First-principles data

At the DFT (r2SCAN) level, orthorhombic S$_{2}$Sc$_{4}$Te [Cmcm] shows a volume per atom of 20.4 Å^3/atom.
At the hybrid DFT (HSE06) level, hexagonal O$_{6}$Si$_{2}$Ti [P6/mcc] shows a volume per atom of 15.9 Å^3/atom.
At the DFT (r2SCAN) level, Hf5Sn2N4 [P63/mmc] shows a volume per atom of 14.7 Å^3/atom.
According to DFT (r2SCAN), BaHfSi3O9 [P321] has a volume per atom of 13.6 Å^3/atom. Experiment gives BaHfSi3O9 (P-6c2) a volume of 14.20 Å³/atom (diffraction).
According to DFT (r2SCAN), monoclinic Mo$_{36}$N$_{19}$ [Cm] has a volume per atom of 11.8 Å^3/atom.
According to DFT (r2SCAN), rhombohedral FeLiMo$_{3}$O$_{8}$Zn [R3m] has a volume per atom of 10.8 Å^3/atom.
At the DFT (r2SCAN) level, tetragonal Ag$_{2}$Cr$_{3}$Os$_{2}$ [I4/mmm] shows a volume per atom of 15.0 Å^3/atom.
According to DFT (r2SCAN), hexagonal B$_{3}$C$_{22}$Rb$_{2}$ [P-62m] has a volume per atom of 14.9 Å^3/atom.
At the DFT (r2SCAN) level, ZrCu [Cmcm] shows a volume per atom of 17.4 Å^3/atom.
At the r2SCAN+rVV10 level, monoclinic Ba$_{2}$BeO$_{4}$Sr [P2$_{1}$/m] shows a volume per atom of 16.8 Å^3/atom.
According to DFT (r2SCAN), filled skutterudite Co$_{4}$Sb$_{12}$Sn has a volume per atom of 22.4 Å^3/atom.
At the DFT (r2SCAN) level, cubic Ga$_{2}$PdPt [Fm-3m] shows a volume per atom of 14.7 Å^3/atom.